PET-OMat-S (machine-learned potential) run on 4H-ZnS (P63mc), started as P63mc finished: volume = 20.2 Å³/atom; vs measured: volume 19.81 Å³/atom (4-layer polytype, diffraction)
MACE-MPA-0 (machine-learned potential) run on cubic AgP3 (Pm-3m, cubic) finished: volume = 16.1 Å³/atom